Simulation summary

When rutile vanadium dioxide is calculated with DFT (PBE), the average DOS within approximately ±0.4 eV of the Fermi level is 0.499 states/eV per atom, the DOS spin polarization near E_F is 86.34 % and the largest local magnetic moment (spin contribution) is 1.026 μB.

When AsP5Ta3V3 (Cm) is calculated with DFT (PBEsol), the average nearest-neighbor distance around V (CN = 6) is 2.424 angstrom.

When ordered MoS0.75Te0.25Se (Pm) is calculated with rev-vdW-DF2, the reciprocal of the direction-averaged inverse hole effective mass is 1.105 mₑ and the ΔH_mix relative to Mo4S3Te5 (Pm) and Mo4S3Se5 (Pm) is 8.727 meV atom⁻¹.

When a neutral Hf vacancy in HfO2 (Pca21) (24-atom cell, O-rich) is calculated with MACE-MPA-0 (machine-learned potential), the formation energy E_f is 4.83 eV.

When the (11-20) surface of SnPbSTe (R3m) (8.8 Å film) is calculated with HSEsol, the computed direct band gap is 1.549 eV.

When NiCuZn2 (Pmmm) is calculated with vdW-DF-C09 (remark: doubtful: it includes the strain energy of another functional's geometry), the formation energy is -0.21 eV atom⁻¹.

When the (010) surface of Ta2VCN2 (Amm2) (8.9 Å film) is calculated with DFT-LDA, the E_vac − E_F is 4.49 eV.

When the (110) surface of Ni2GeSi (Pmm2) (6.8 Å film) is calculated with DFT-LDA, the E_vac − E_F is 4.84 eV.

We ran r2SCAN meta-GGA on a neutral missing La atom (site 2 of 3) in La4O4Se3 (Amm2) (33-atom supercell, referenced to the pure elements) (remark: doubtful: it includes the strain energy of another functional's geometry) and found that its formation energy E_f is 10.74 eV.

When Ti2TaNi2PdGe3 (Amm2) is calculated with DFT (PBEsol), the density ρ is 9.333 g/cm^3, the mean nearest-neighbour distance is 2.452 angstrom, the length of lattice vector a is 3.708 angstrom, the lattice constant b is 10.73 angstrom, the c lattice constant is 6.424 angstrom and the average nearest-neighbor distance around Pd (CN = 4) is 2.500 angstrom.

We ran DFT-LDA on the (11-20) surface plane of scandium zinc indium oxide (ScZnInO4) (R3m) (t_film = 6.9 Å) (remark: doubtful: it includes the strain energy of another functional's geometry) and found that its specific surface energy is 1.25 J/m².

We ran DFT (PBE) on the (110) surface of CoNiB2 (Amm2) (5.2 Å film) (remark: doubtful: it includes the strain energy of another functional's geometry) and found that its specific surface energy is 1.84 J/m².

When a neutral missing Si atom (site 2 of 9) in ordered Ge0.1Si0.9 (Cm) (30-atom cell, Si-rich growth conditions) is calculated with r2SCAN meta-GGA, the formation energy E_f is 4.13 eV.

We ran DFT (PBE) on the (100) surface plane of low cristobalite (silicon dioxide) (t_film = 10.1 Å) and found that its ionization potential is 7.04 eV. As measured, SiO2 (amorphous) has an ionisation energy of 9.4 eV.

We ran HSE06@PBE on a S-for-Se substitution in silicon diselenide (C2/c) (1 of 24 replaced) and found that its computed largest E_g near the Fermi energy is 2.639 eV and its computed HOMO-LUMO gap is 2.639 eV. Experimentally, undoped SiSe2 (phase not stated) has a band gap of 2.4 eV.

We ran DFT (PBEsol) on a Ge-for-Si substitution (next to 2 Co, 2 Ni and 6 Si) in cobalt nickel silicide (CoNi3Si8) (Cmmm) (doped with 6.25% germanium) and found that its length of lattice vector a is 7.608 angstrom, its lattice constant b is 10.74 angstrom, its c lattice constant is 3.800 angstrom, its mean dopant-site bond length (CN = 10) is 2.555 angstrom and its volume change per atom is 1.147 %.

We ran PBE+D3(BJ) on an atomically thin sheet of alpha-stannous oxide (3-layer-thick film) and found that its mean nearest-neighbour distance is 2.245 angstrom, its height difference Δz between the highest and lowest atoms is 11.95 angstrom and its average interlayer spacing is 4.798 angstrom.

When the (11-20) surface of SrSi2 (R-3m) (7.8 Å film) is calculated with r²SCAN+D3(BJ), the average DOS within approximately ±0.2 eV of the Fermi level is 0.446 states/eV per atom.

When ordered Sc0.75Al0.25N (010) (C2/m) (t_film = 4.7 Å) is calculated with DFT (PBE), the computed bandgap is 0.46 eV.

We ran DFT (PBE) on an atomically thin sheet of iron nickel sulfide (FeNiS2) and found that its E_vac − E_F is 4.70 eV.

We ran MACE-MPA-0 (machine-learned potential) on FeCo2Ni2Pd3 (Pm) and found that its shear modulus (VRH average) is 77.39 GPa, its modulus of elasticity (Hill average) is 202.3 GPa, its frequency of the highest optical mode at Γ in the computed cell is 248.1 cm-1 and its ΔH_mix relative to FeCo2Ni5 (Pm) and FeCo2Pd5 (Pm) is 27.89 meV atom⁻¹.

We ran r2SCAN meta-GGA on titanium niobium oxide (TiNbO4) (Cmmm) and found that its cell volume per atom is 11.1 Å³/atom.

We ran DFT (PBEsol) on ordered Ga0.5Al0.5As (11-20) (P3m1) (t_film = 4.0 Å) and found that its computed bandgap is 1.88 eV.

When chromium difluoride (P21/c) is calculated with PET-OMat-S (machine-learned potential), the cell volume per atom is 13.8 Å³/atom. Measurements on it find a volume of 12.96 Å³/atom (diffraction).

We ran DFT (PBE) on ordered W0.5Mo0.5O3 (Pmn21) and found that its conduction-band effective mass is 0.76 mₑ.

We ran DFT (PBE) on Ta3Nb4VN8 (Cm) and found that its average DOS within approximately ±0.4 eV of the Fermi level is 0.121 states/eV per atom.

We ran DFT-LDA on ordered Zn0.75Cd0.25S (P-43m) and found that its density ρ is 4.553 g/cm^3, its mean nearest-neighbour distance is 2.330 angstrom, its length of lattice vector a is 5.421 angstrom, its average nearest-neighbor distance around Zn (CN = 4) is 2.310 angstrom and its average nearest-neighbor distance around Cd (CN = 4) is 2.467 angstrom.

We ran DFT (PBEsol) on a neutral missing C atom in BCNb4P2 (P-3m1) (32-atom simulation cell) and found that its mean radial displacement of the defect's first coordination shell (positive outward) is 0.044 angstrom and its maximum host-atom displacement Δr_max is 0.049 angstrom.

When ordered Hf0.5Ti0.5NiSn (Pmn21) is calculated with DFT (PBE), the cell volume per atom is 18.4 Å³/atom.

We ran DFT-LDA on SSeTeZn3 (010) (Cm) (t_film = 4.1 Å) and found that its ionization potential is 5.99 eV.

When ordered Sn0.5Ge0.25Si0.25 (11-20) (P3m1) (hydrogen-terminated film, 8.6 Å thick) is calculated with DFT (PBE), the surface formation energy with respect to the bulk and H2 molecules is 0.135 J/m².

When neutral antisite Sn on the Pt sublattice in PtS2Se2Sn (P3m1) (24-atom supercell, referenced to the pure elements) is calculated with LAK (remark: doubtful: it includes the strain energy of another functional's geometry), the formation energy E_f is 0.24 eV.